{"formula": "MoTe2", "sg": "P-6m2", "experiment": "MoTe2 (P63/mmc): bulk modulus 39.4 GPa (by x-ray diffraction under pressure, on a powder); MoTe2 (hexagonal, P63/mmc): density 7.78 g/cm³ (powder, theoretical density from lattice constants)", "xc": "r2SCAN+rVV10", "shear modulus [GPa]": 21.2, "modulus of elasticity [GPa]": 53.5, "Poisson ratio": 0.26, "D_calc [g/cm^3]": 7.46, "bulk modulus B [GPa]": 29.9, "universal anisotropic index": 4.7}
{"formula": "CaFeP4O12", "sg": "No. 15", "xc": "r2SCAN+U", "average QTAIM charge of Ca [e]": 1.68, "average QTAIM charge of Fe [e]": 1.58, "average QTAIM charge of P [e]": 3.89, "average QTAIM charge of O [e]": -1.57}